compound & symmetry & functional & remark & highest zone-center phonon [cm⁻¹] & measured \\
\hline
ZrSe$_{3}$ & P2$_{1}$/m & r2SCAN+rVV10 & without LO-TO splitting & 302 & highest zone-centre phonon 302 cm⁻¹ (298 K, Ag mode, Raman) \\
Li$_{3}$SbS$_{4}$ & Pmn2$_{1}$ & r2SCAN meta-GGA & without LO-TO splitting & 407 & - \\
NaBF4 & Pmn21 & r2SCAN meta-GGA & without LO-TO splitting & 1091 & - \\
LiAsF$_{6}$ & Fm$\bar{3}$m & r2SCAN meta-GGA & without LO-TO splitting & 691 & LiAsF6 (R-3): highest zone-centre phonon 712 cm⁻¹ (powder, infrared absorption) \\
AlPO$_{4}$ & Cc & r2SCAN+rVV10 & without LO-TO splitting & 1225 & - \\
Ca$_{2}$SbI & R$\bar{3}$m & r2SCAN+rVV10 & without LO-TO splitting & 210 & - \\
CaBiO2Cl & P21/m & HSE06 hybrid DFT & without LO-TO splitting & 602 & - \\
Rb$_{4}$Ba$_{5}$W$_{7}$O$_{28}$ & P2 & r2SCAN meta-GGA & without LO-TO splitting & 963 & - \\
K$_{2}$HfO$_{3}$ & Cmc2$_{1}$ & r2SCAN+rVV10 & without LO-TO splitting & 739 & - \\
NaB$_{5}$C & I4/mmm & r2SCAN meta-GGA & without LO-TO splitting & 1361 & - \\
LaBiNb$_{2}$O$_{8}$ & C2 & r2SCAN meta-GGA & without LO-TO splitting & 776 & - \\
NaVO$_{3}$ & R3m & r2SCAN meta-GGA & without LO-TO splitting & 799 & - \\
RbNa$_{2}$Nb$_{3}$O$_{9}$ & P3c1 & r2SCAN+rVV10 & without LO-TO splitting & 915 & - \\
tetragonal LiBO$_{2}$ & - & r2SCAN meta-GGA & without LO-TO splitting & 969 & - \\
Li$_{2}$ZrTeO$_{6}$ & R3 & r2SCAN meta-GGA & without LO-TO splitting & 810 & - \\
CsPdPtSe$_{3}$ & C2/m & r2SCAN+rVV10 & without LO-TO splitting & 242 & - \\
NaBe$_{2}$F$_{5}$ & C2 & r2SCAN+rVV10 & without LO-TO splitting & 989 & - \\
CaLaGaO$_{4}$ & Cmc2$_{1}$ & r2SCAN meta-GGA & without LO-TO splitting & 766 & - \\
TiWO$_{2}$F$_{6}$ & Amm2 & r2SCAN+rVV10 & without LO-TO splitting & 1009 & - \\
rhombohedral sodium bismuth fluoride & R-3m & DFT (PBE) & without LO-TO splitting & 412 & - \\
KNaP$_{2}$O$_{6}$ & P1 & r2SCAN+rVV10 & without LO-TO splitting & 1283 & - \\
CsGeTaS$_{5}$ & P1 & r2SCAN+rVV10 & without LO-TO splitting & 446 & - \\
CaPb$_{2}$F$_{6}$ & P$\bar{3}$m1 & r2SCAN meta-GGA & without LO-TO splitting & 372 & - \\
LaSBr & P21/c & r2SCAN+D4 & without LO-TO splitting & 309 & - \\